First-principles data

Experimentally, VN (Fm-3m) has a volume of 8.77 Å³/atom (diffraction). VN (space group P6<sub>3</sub>/mmc, #194) was studied in PET-MAD-S 1.6 (machine-learned potential), where its volume per atom equals 8.6 Å³/atom.
Cd<sub>3</sub>ZnSSe<sub>3</sub> (space group Cm, #8) was studied in PET-OMat-S (machine-learned potential), where its volume per atom equals 27.3 Å³/atom.
Experimentally, Rh (Fm-3m) has a volume of 13.75 Å³/atom (diffraction). hcp Rh was studied in PBE, where its volume per atom equals 14.1 Å³/atom.
Li<sub>4</sub>TaNb<sub>3</sub>O<sub>12</sub> (space group R3, #146) was studied in PBEsol, where its volume per atom equals 10.5 Å³/atom.
CuAu-ordered GaAlAs<sub>2</sub> (space group P-4m2, #115) was studied in r2SCAN, where its volume per atom equals 22.9 Å³/atom.
Within SevenNet-0 (machine-learned potential), KRbLa<sub>2</sub>Sn<sub>4</sub>O<sub>12</sub> (space group I4/mmm, #139) is found to have a volume per atom of 13.9 Å³/atom.
WSO<sub>2</sub> (space group P4/mmm, #123) was studied in PBEsol, where its volume per atom equals 17.0 Å³/atom.
Within LDA, Cs<sub>2</sub>Pb<sub>2</sub>Cl<sub>3</sub>Br<sub>3</sub> (space group Pmmm, #47) is found to have a volume per atom of 36.1 Å³/atom.
Measurements on WSi2 (I4/mmm) find a volume of 13.48 Å³/atom (diffraction). tetragonal WSi<sub>2</sub> was studied in SevenNet-l3i5 (machine-learned potential), where its volume per atom equals 13.7 Å³/atom.
Within PET-OMat-S (machine-learned potential), CoAgAl<sub>2</sub> (space group P4/mmm, #123) is found to have a volume per atom of 14.1 Å³/atom.
PtPd2NiGe4 (space group Pm) was studied in PBE, where its volume per atom equals 16.2 Å³/atom.
Within r²SCAN+D3(BJ), W2MoReS8 (space group Pm) is found to have a volume per atom of 17.9 Å³/atom.